Ag5NiSn2 (Pmm2) by vdW-DF → volume per atom 19.8 Å3/atom
PbCdTe2 (R-3m) by PBEsol → volume per atom 30.1 Å3/atom
Ni4GeSi3 (R3), -0.5% equibiaxial strain in (0001) by LDA → volume per atom 11.1 Å3/atom
CaCdB4H16 (Cmm2) by PBEsol → volume per atom 10.0 Å3/atom
SnGe (P63mc) by PBE → volume per atom 29.9 Å3/atom
wurtzite aluminium arsenide (P63mc) by PBE+D3(BJ) → volume per atom 22.8 Å3/atom [experimental value: AlAs (F-43m): volume 22.67 Å³/atom (diffraction)]
CaMn2PAs (P3m1), under 4 GPa by PBEsol → volume per atom 17.2 Å3/atom
LaGaPb (P63/mmc) by PBE → volume per atom 28.5 Å3/atom
TiWRu2 (P4/mmm) by WC → volume per atom 14.4 Å3/atom
TiRuPd2Si8 (Cmmm), under 12 GPa by CHGNet 0.3.0 (machine-learned potential) → volume per atom 14.4 Å3/atom
Ge2SbGaTe5 (P3m1) by rev-vdW-DF2 → volume per atom 28.4 Å3/atom
CaTaFe4 (F-43m), +1% equibiaxial strain in (001) by MACE-MPA-0 (machine-learned potential) → volume per atom 14.7 Å3/atom
MgCdSn2O6 (R3), -1.5% equibiaxial strain in (11-20) by SevenNet-l3i5+D3(BJ) (machine-learned potential) → volume per atom 12.1 Å3/atom
CuAu-type InGaAs2 by rSCAN → volume per atom 25.5 Å3/atom
Ta3Al5 (Pmmm), +1% equibiaxial strain in (001) by PBE → volume per atom 16.6 Å3/atom
GaBAs2 (R3m) by PBEsol → volume per atom 18.2 Å3/atom
Si5C3Ge2 (R3m), under 10 GPa by GFN1-xTB (tight binding) → volume per atom 14.5 Å3/atom
Ni3N (trinickel nitride) (P6322), +1% equibiaxial strain in (0001) by PBE+rVV10L → volume per atom 9.9 Å3/atom
MgWO4 (Cmcm) by PBEsol → volume per atom 13.3 Å3/atom [experimental value: MgWO4 (P2/c): volume 11.00 Å³/atom (diffraction)]
HfSi (P63/mmc), at 6 GPa by PET-OMat-S (machine-learned potential) → volume per atom 19.1 Å3/atom [experimental value: HfSi (Pnma) at ambient pressure: volume 16.97 Å³/atom (diffraction)]
Ti4Fe2O (C2/m), +1.5% equibiaxial strain in (001) by PBE (remark: doubtful) → volume per atom 13.5 Å3/atom [experimental value: unstrained Ti4Fe2O (Fd-3m): volume 12.82 Å³/atom (diffraction)]
NbWCo4 (F-43m) by PET-OMat-S (machine-learned potential) → volume per atom 12.3 Å3/atom
Ta2O5 (tantalum(V) oxide) (Pmm2) by PET-OMat-S (machine-learned potential) → volume per atom 12.8 Å3/atom [experimental value: Ta2O5 (Pmmm): volume 12.73 Å³/atom (diffraction)]
Sn6C5Ge (Cm) by PET-OMat-S (machine-learned potential) → volume per atom 18.3 Å3/atom
NbW7 (Cmmm) by PBEsol → volume per atom 15.9 Å3/atom
Sn5S3Se7 (P3m1), +1.5% equibiaxial strain in (0001) by SevenNet-0+D3(BJ) (machine-learned potential) (remark: doubtful: it relaxed to a cell whose proportions differ from the given one's by over 8%) → volume per atom 24.1 Å3/atom
YCuSe2 (P21/c), +3% biaxial strain in the (100) plane by PBEsol → volume per atom 20.8 Å3/atom
MgZnO2 (Cm), +1.5% equibiaxial strain in (001) by PBEsol → volume per atom 12.0 Å3/atom
Ag2InVO5 (P4mm) by r²SCAN → volume per atom 13.3 Å3/atom
Nb2WMo (P2/m), -2.4% equibiaxial strain in (100) by PET-OMat-S (machine-learned potential) → volume per atom 16.8 Å3/atom
Zr3HfO8 (Amm2), +1.5% biaxial strain in the (001) plane by PBEsol → volume per atom 11.3 Å3/atom
β1-Cu3Al (Fm-3m) by r²SCAN → volume per atom 12.1 Å3/atom